Calculated properties

| compound | symmetry | case | lab value | method | calculated band gap [eV] |
|---|---|---|---|---|---|
| vacancy-ordered double perovskite dicesium tin hexaiodide | - | - | - | revTPSS | 0.42 |
| tetragonal tin silicide SnSi5 | I-4m2 | -3% isotropic strain within the (001) plane | - | r2SCAN | 0.22 |
| rock-salt CaS | Fm-3m | +0.8% biaxial strain in the (001) plane | unstrained CaS (NaCl type, Fm-3m): band gap = 4.43 eV (single crystal, 2 K, indirect, X conduction band to Γ valence band) | GW (G0W0@PBE) | 4.08 |
| rock-salt lead monoselenide | - | - | band gap = 0.27 eV (powder, diffuse reflectance) | GW (G0W0@LDA) | 0.31 |
| wurtzite aluminium nitride | - | at a pressure of 1.5 GPa | AlN (wurtzite, P63mc) at ambient pressure: band gap = 6.2 eV (300 K, direct) | HSE06+D3(BJ) | 5.61 |
| tetragonal InAl2As2Sb | I-4m2 | - | - | PBE | 0.54 |
| antiperovskite Sr3NSb | Pm-3m | (111)-plane biaxial strain: +2.4%, cell clamped out of plane | unstrained Sr3NSb (Pm-3m): band gap = 1.15 eV (powder, diffuse reflectance) | PW91 | 0.27 |
| w-BN | P63mc | -1.2% biaxial strain in the (10-10) plane | unstrained BN (hexagonal (α-BN), P63/mmc): band gap = 6.0 eV (approximate) | GW (G0W0@PBE) | 6.66 |
| beta-trilithium nitride | P6_3/mmc | +1.5% uniaxial strain parallel to [1-100] | unstrained Li3N (P6/mmm): band gap = 2.2 eV (300 K) | HSE06@PBE | 2.30 |
| 8H-SiC | P63mc | started as P63mc (form 1) | band gap = 2.86 eV (8H, indirect, exciton gap) | PBEsol | 1.66 |
| trigonal CSi7 | P3m1 | - | - | PBEsol | 0.00 |
| Ti2CGe MAX phase | P6_3/mmc | - | band gap = 0 eV (a metal, no gap) | vdW-DF-cx | 0.00 |
| tetragonal Cd2SSe | P-4m2 | -2.4% isotropic strain within the (001) plane | - | WC | 0.58 |
| cubic BAs | F-43m | - | band gap = 1.82 eV (zincblende) | GW (G0W0@PBE) | 1.77 |
| trigonal AlBNP | P3m1 | -0.5% uniaxial strain parallel to [11-20] | - | HSE06@PBE | 1.99 |
| NaI | Fm-3m | - | band gap = 5.9 eV (rock salt, mostly low-temperature values) | PW91 | 3.73 |